DFT results

TaVN₂ in #123 was studied in DFT-PBE, where its mean density of states in a window of roughly ±0.2 eV centred on E_F equals 0.761 states/eV per atom and its average v_F equals 4.738 10⁵ m/s.
Zn2SSe in P3m1 was studied in DFT-r2SCAN, where its reciprocal of the direction-averaged inverse hole effective mass equals 0.400 mₑ.
ε-iron (under biaxial strain of +1.5% in the (0001) plane, other dimensions fixed) was studied in optB88-vdW, where its mean density of states in a window of roughly ±0.2 eV centred on E_F equals 1.289 states/eV per atom, its average v_F equals 3.545 10⁵ m/s, its strain energy per atom equals 10.88 meV/atom and its mean in-plane normal stress in the tension-positive convention equals 8.309 GPa.
Within DFT-PBEsol, TiNbCo6 in P-6m2 (remark: doubtful) is found to have a ΔH_f of -0.19 eV atom⁻¹.
Within DFT-PBE, Mg₇ZnO₈ in #10 (P = 1.5 GPa) is found to have a CBM effective mass of 0.34 mₑ.
Within revPBE, LiBi in P4/mmm is found to have a calculated band gap of 0.00 eV. Measurements on LiBi (P4/mmm) find a band gap of 0 eV (a metal, no gap).
rutile-type silica (strained +2.4% in shear between [001] and [100]) was studied in DFT-PBEsol, where its ⟨ε_∞⟩ equals 3.513. Measurements on unstrained SiO2 (phase not stated) find an electronic permittivity of 2.3 (square of refractive index).
BiSbSe₂Te in #160 (under biaxial strain of +2.4% in the (0001) plane, other dimensions fixed) was studied in PET-OMAD-S+D3(BJ) (machine-learned potential), where its strain energy per atom equals 9.753 meV/atom and its mean in-plane normal stress in the tension-positive convention equals 2.255 GPa.
Within rev-vdW-DF2, ReWS₃Te in #156 is found to have a mean atomic volume of 19.8 Å³/atom.
Within DFT (LDA), Zr₂Nb₃C₂N₃ in #160 (under biaxial strain of +2% in the (112̄0) plane, other dimensions fixed) is found to have a mean density of states in a window of roughly ±0.2 eV centred on E_F of 0.360 states/eV per atom.
Sn₅S₄Se₆ in #164 was studied in rev-vdW-DF2, where its cell length a equals 3.794 Å, its cell parameter along the c axis equals 30.00 Å, its calculated density equals 5.308 g/cm3 and its mean nearest-neighbour distance equals 2.680 Å.
TiSnS₄ in #164 (+2.4% equibiaxial strain in (0001)) was studied in PBE+D3(BJ), where its ε_zz (z normal to the (0001) plane) equals -1.641 %.